When NbZr₂Hf₂S₁₀ [P3m1] (at 0.5 GPa) is calculated with rev-vdW-DF2, the mean atomic volume is 21.3 A^3/atom.
When MnP-type WP [Pnma] is calculated with r2SCAN meta-GGA, the mean atomic volume is 14.6 A^3/atom. As measured, WP (Pnma) has a volume of 14.39 Å³/atom (diffraction).
When cinnabar-type HgO (+1.5% biaxial strain in the (10-10) plane) is calculated with rev-vdW-DF2, the mean atomic volume is 16.9 A^3/atom. In the lab, unstrained HgO (Imm2) shows a volume of 16.13 Å³/atom (diffraction).
When LiScTaCoCu2Al3 [Pm] (+0.8% biaxial strain in the (001) plane) is calculated with r2SCAN meta-GGA, the mean atomic volume is 15.1 A^3/atom.
When AlGaPd₂Cd₄ [P6̄m2] (-2.4% biaxial strain in the (0001) plane) is calculated with r2SCAN meta-GGA, the mean atomic volume is 17.9 A^3/atom.
When phenanthrene (C₁₄H₁₀) (at 2 GPa) is calculated with HSE06+D3, the mean atomic volume is 8.6 A^3/atom. Experimentally, C14H10 (P21) at ambient pressure has a volume of 10.09 Å³/atom (diffraction).
When Sn₂V [P6₄22] is calculated with BEEF-vdW, the mean atomic volume is 20.2 A^3/atom. Measurements on Sn2V (Fddd) find a volume of 20.24 Å³/atom (diffraction).
We ran PET-OMat-S (machine-learned potential) on Ru₂CeCP [Cmcm] (+0.75% biaxial strain in the (001) plane) and found that its mean atomic volume is 15.3 A^3/atom.
We ran HSE06 hybrid DFT on CdGeP₂ chalcopyrite (+3% biaxial strain in the (001) plane) and found that its mean atomic volume is 23.0 A^3/atom. In experiments on unstrained CdGeP2 (I-42d), the volume is 22.15 Å³/atom (diffraction).
When Mo₅Ti₃ [P4/mmm] (-2.4% biaxial strain in the (110) plane) is calculated with HSE03, the mean atomic volume is 15.3 A^3/atom.
When NiAs-type SnIr is calculated with r2SCAN meta-GGA, the mean atomic volume is 19.5 A^3/atom. When it is measured, the volume is 19.05 Å³/atom (diffraction).
We ran r2SCAN meta-GGA on Sn₂PbSr₃O₉ [P3̄m1] (at 8 GPa) and found that its mean atomic volume is 13.4 A^3/atom.
When InN (+2.25% biaxial strain in the (0001) plane) is calculated with SCAN, the mean atomic volume is 15.9 A^3/atom. When unstrained InN (P63mc) is measured, the volume is 15.39 Å³/atom (diffraction).
We ran PET-OMat-S (machine-learned potential) on Ba₃Te₂O₉ [R3̄m] and found that its mean atomic volume is 15.2 A^3/atom. As measured, Ba3Te2O9 (P63/mmc) has a volume of 15.19 Å³/atom (diffraction).
We ran PET-OMAD-S (machine-learned potential) on ZnSiN₂ [R3̄m] and found that its mean atomic volume is 12.5 A^3/atom.
When MnSiN₂ [P6₃/mmc] is calculated with HISS (remark: not the ground state), the mean atomic volume is 9.8 A^3/atom. In experiments on MnSiN2 (Pna21), the volume is 10.89 Å³/atom (diffraction).
When Pb₅SrTe₆ [C2/m] (-1.5% biaxial strain in the (001) plane) is calculated with MACE-MPA-0 (machine-learned potential), the mean atomic volume is 35.5 A^3/atom.
We ran r2SCAN meta-GGA on Hf3VNi4 [P4/mmm] (remark: doubtful) and found that its mean atomic volume is 14.9 A^3/atom.
We ran PET-OMAD-S (machine-learned potential) on LiAlSe2 [I-42d] (-2.4% uniaxial strain along [100]) and found that its mean atomic volume is 22.7 A^3/atom.
When Ru8Si [I4/mmm] is calculated with PET-OMat-S (machine-learned potential), the mean atomic volume is 13.7 A^3/atom.
We ran rev-vdW-DF2 on Sn₃Cd₂ZnO₆ [P4mm] (at 6 GPa) and found that its mean atomic volume is 14.8 A^3/atom.
When SnGe₈C [R3m] is calculated with r2SCAN meta-GGA, the mean atomic volume is 21.8 A^3/atom.
When BiTiBaNaO₆ [F4̄3m] is calculated with DFT (PBEsol), the mean atomic volume is 13.2 A^3/atom.
When Al₃Ga₃InAs₇ [R3m] (-0.75% biaxial strain in the (0001) plane) is calculated with r²SCAN+D4, the mean atomic volume is 23.1 A^3/atom.